Computed values

When Sr2Pt5Zn5 in Amm2 is calculated with PET-OMAD-S (machine-learned potential), the VRH shear modulus G is 40.95 GPa and the VRH Young's modulus is 109.7 GPa.

We ran Stillinger-Weber (force field) on Zn2Hg3SeTe4 in Imm2 and found that its V/N is 30.4 A^3/atom.

When V2WCN2 in Amm2 (+4.5% biaxial strain in the (001) plane) is calculated with WC (remark: doubtful), the D(E) averaged from about 0.2 eV below to about 0.2 eV above EF is 0.107 states/eV per atom.

We ran DFT-PBE on C in Fd-3m (remark: without LO-TO splitting) and found that its maximum zone-center phonon frequency (no LO-TO splitting) is 1294 cm-1. Experiment gives it a highest zone-centre phonon of 1331 cm⁻¹ (diamond, Raman).

We ran GFN1-xTB (tight binding) on Ga6N5As in R32 and found that its lowest Γ-point phonon frequency excluding acoustic modes (imaginary reported as negative) is -163.4 cm-1.

We ran DFT-PBEsol on KBe2BO3F2 in R32 (started as C2) and found that its ΔHf is -2.89 eV per atom.

When Cu3Mn2SbO6 in C2/m is calculated with PBE+U, the V/N is 13.4 A^3/atom.

When alpha-quartz silica in P3221 is calculated with PBE+D4, the V/N is 12.6 A^3/atom. In experiments on it, the volume is 12.54 Å³/atom (diffraction).

When Ca2InTaO6 in I4/m is calculated with DFT-r2SCAN, the volumetric mass density is 6.135 g/cm3, the mean distance to the closest neighbouring atom is 2.088 Å, the lattice parameter along the a axis is 5.604 Å, the cell length c is 8.135 Å and the mean distance d_avg of the 8 nearest atoms from the Ca site is 2.635 Å.

We ran PET-MAD-S 1.6 (machine-learned potential) on ordered Al0.6Ga0.4P0.8As0.2 in R3m and found that its single-crystal elastic constant C44 is 41.00 GPa, its polycrystalline Poisson's ratio ν (Hill average) is 0.249, its hardness (Vickers, empirical estimate) is 6.983 GPa, its vL (polycrystal) is 6.442 km/s, its transverse sound velocity vt of the polycrystalline aggregate is 3.725 km/s and its θD^el is 447.0 K.

We ran DFT-PBE on wurtzite cadmium selenide and found that its VRH shear modulus G is 14.71 GPa, its VRH Young's modulus is 39.79 GPa, its single-crystal elastic constant C11 is 65.70 GPa, its single-crystal elastic constant C12 is 37.51 GPa and its single-crystal elastic constant C13 is 31.16 GPa. In experiments on CdSe (P63mc), the shear modulus is 15.29 GPa (polycrystal, 295 K, from pulse-echo speeds of sound), the Young's modulus is 41 GPa (polycrystal, 298 K), the C11 is 74.1 GPa, the C12 is 45.2 GPa (hexagonal, single crystal, constant electric field) and the C13 is 39.26 GPa (single crystal, 298 K).

We ran PBEsol+U on ordered W0.5Mo0.5O3 in Fm-3m (+3% biaxial strain in the (001) plane) and found that its V/N is 14.5 A^3/atom.

We ran DFT-PBE on ordered Zr0.5Ti0.5O2 in P21212 (-0.5% biaxial strain in the (010) plane) and found that its distance from Zr to its farthest first-shell neighbor is 2.224 Å and its strain along the (010) plane normal is 0.449 %.

We ran rev-vdW-DF2 on Ni2AuGe in Fm-3m (at 3 GPa) and found that its computed band gap is 0.00 eV.

When La4Y2O9 in C2/m (+1.6% biaxial strain in the (001) plane) is calculated with DFT-PBE, the distance from La to its farthest first-shell neighbor is 2.748 Å and the strain along the (001) plane normal is -2.198 %.

When ordered Cd0.25Zn0.5Hg0.25Se0.5Te0.5 in Cmm2 is calculated with DFT-r2SCAN, the lattice parameter along the a axis is 8.587 Å, the lattice parameter b is 8.689 Å, the cell length c is 6.166 Å, the volumetric mass density is 6.186 g/cm3, the mean distance to the closest neighbouring atom is 2.585 Å and the minimum first-shell distance around Cd is 2.658 Å.